DFT results

α-sodium iridate was studied in r2SCAN meta-GGA, where its mean atomic volume equals 11 Å³/atom.
Within r2SCAN+U, LiNiSnO$_4$ [Imma] is found to have a mean atomic volume of 11 Å³/atom.
h-indium manganite [P6$_3$cm] was studied in r2SCAN+U, where its mean atomic volume equals 12 Å³/atom.
C$_{20}$Sb$_3$O$_2$F$_5$ [P-1] was studied in r2SCAN+rVV10, where its mean atomic volume equals 12 Å³/atom.
Within DFT (PBE), sodium antimony hexafluoride [R-3] is found to have a mean atomic volume of 18 Å³/atom. In experiments on NaSbF6 (Fm-3m), the volume is 17.13 Å³/atom (diffraction).
NaMnF$_4$ [C2/m] was studied in r2SCAN meta-GGA, where its mean atomic volume equals 13 Å³/atom. Measurements on NaMnF4 (P21/c) find a volume of 12.81 Å³/atom (diffraction).
Within r2SCAN meta-GGA, CsYHgF$_6$ [Pmmm] is found to have a mean atomic volume of 22 Å³/atom.
Within HSE06 hybrid DFT, potassium hexafluorobismuthate(V) [R-3] is found to have a mean atomic volume of 17 Å³/atom. Experimentally, KBiF6 (P-4c2) has a volume of 17.33 Å³/atom (diffraction).
TlPt$_2$Se$_3$ [P-3m1] was studied in DFT (PBE), where its mean atomic volume equals 25 Å³/atom.
NaBa$_2$IO$_6$ [Fm-3m] was studied in r2SCAN+rVV10, where its mean atomic volume equals 14 Å³/atom.
Within DFT-LDA, Fe3Ga2Ge3 [P-4n2] is found to have a mean atomic volume of 13 Å³/atom.
ZrNiBe$_2$ [P2$_1$/m] (non-spin-polarized) was studied in r2SCAN meta-GGA, where its mean atomic volume equals 12 Å³/atom.
Within r2SCAN+U, KFe$_3$O$_6$ [C2/m] is found to have a mean atomic volume of 14 Å³/atom.
FeThTe [Pnma] (non-spin-polarized) was studied in r2SCAN+rVV10, where its mean atomic volume equals 23 Å³/atom.
Within r2SCAN+U+rVV10, chromous bromide [C2/m] is found to have a mean atomic volume of 27 Å³/atom.
Within DFT (PBE), UPdGa [P-62m] is found to have a mean atomic volume of 19 Å³/atom.
Y$_3$BiThSe$_5$ [Cmmm] was studied in r2SCAN+rVV10, where its mean atomic volume equals 31 Å³/atom.
Tl$_2$MnCl$_6$ [I-4] was studied in r2SCAN+U, where its mean atomic volume equals 28 Å³/atom.
NbMo$_3$O$_{11}$ [Cm] was studied in r2SCAN meta-GGA, where its mean atomic volume equals 14 Å³/atom.
Within r2SCAN+rVV10, RbTlBr$_3$ [P4mm] is found to have a mean atomic volume of 37 Å³/atom.
Li2MgPd3In2 [Pm] was studied in r2SCAN+rVV10, where its mean atomic volume equals 16 Å³/atom.
Within r2SCAN+rVV10, NaCrP$_2$Se$_6$ [C2] is found to have a mean atomic volume of 24 Å³/atom.
Within r2SCAN meta-GGA, Cr$_2$OsO$_6$ [P4$_2$/mnm] is found to have a mean atomic volume of 10 Å³/atom.
Ti$_6$WSi [Pm-3] was studied in r2SCAN meta-GGA, where its mean atomic volume equals 16 Å³/atom.
FrCuF$_3$ [Pbcn] was studied in r2SCAN meta-GGA, where its mean atomic volume equals 19 Å³/atom.
Within DFT (PBE), Rb₃AuTe₂ [R3̄c, rhombohedral] is found to have a mean atomic volume of 48 Å³/atom.
Within r2SCAN meta-GGA, Cu2CoGeS4 [I-42m] is found to have a mean atomic volume of 18 Å³/atom. When it is measured, the volume is 18.35 Å³/atom (diffraction).
Within r2SCAN meta-GGA, Fe$_3$Ge$_2$B [P6/mmm] is found to have a mean atomic volume of 13 Å³/atom.
Within r2SCAN meta-GGA, Li3SrTaO5 [P-1] is found to have a mean atomic volume of 12 Å³/atom.
CsI·2H$_2$O [P4mm] was studied in r2SCAN+rVV10, where its mean atomic volume equals 19 Å³/atom.
SmDy$_2$O$_4$I [Cmcm] was studied in DFT (PBE), where its mean atomic volume equals 19 Å³/atom.
Ge3N4 [P-43m] was studied in r2SCAN meta-GGA, where its mean atomic volume equals 12 Å³/atom.